Calculated properties

* rubidium aluminium molybdate (RbAlMo$_2$O$_8$) (P$\bar{3}$): r2SCAN shear modulus μ 21.6 GPa, Young's modulus 45 GPa
* KHg$_2$In (Fm$\bar{3}$m): r2SCAN formation enthalpy -0.18 eV/atom
* LiBe$_2$B (Fm$\bar{3}$m): PBE calculated minimum vertical gap between the valence and conduction bands 1.06 eV
* BeB12C2 (R-3m): r2SCAN magnetization M 0.00 μB/atom
* BePO$_2$F$_3$ (Ima2): DD-r2SCANH calculated electronic band gap 12.40 eV
* LuNbCo$_2$Sb$_2$ (I$\bar{4}$2d): PBE formation enthalpy -0.57 eV/atom
* Cs$_2$TlMnCl$_6$ (R$\bar{3}$m): r2SCAN+U calculated density 4.04 g/cm^3, formation energy ΔE$_{cp}$ relative to the most competing phases 29 meV per atom, density of states at the Fermi level 0.10 per eV per atom
* α-copper divanadate: r2SCAN atomic volume 12.8 A^3/atom; vs lab value: volume = 12.67 Å³/atom (diffraction)
* CuAgZn2 (Fm-3m): r2SCAN shear modulus μ 25 GPa, Young's modulus 69 GPa
* Na15Y3Cu2 (P4/mmm): r2SCAN formation enthalpy -0.01 eV/atom
* CoPdF$_4$ (I4$_1$md): r2SCAN+U calculated minimum vertical gap between the valence and conduction bands 1.91 eV
* Li$_4$Bi$_4$Cu$_2$S$_9$ (R$\bar{3}$m): r2SCAN+D4 magnetization M 0.00 μB/atom
* BaGdMo$_2$O$_6$ (P2$_1$): r2SCAN+U atomic volume 13.2 A^3/atom
* LiYTe$_2$ (R$\bar{3}$m): an optimally tuned hybrid with spin-orbit coupling calculated electronic band gap 1.75 eV
* NaBa$_2$ScO$_2$(O$_2$)$_2$ (C2): r2SCAN magnetization M 0.00 μB/atom
* Na$_2$Ni$_3$S$_4$ (Immm): HSE06 calculated minimum vertical gap between the valence and conduction bands 2.08 eV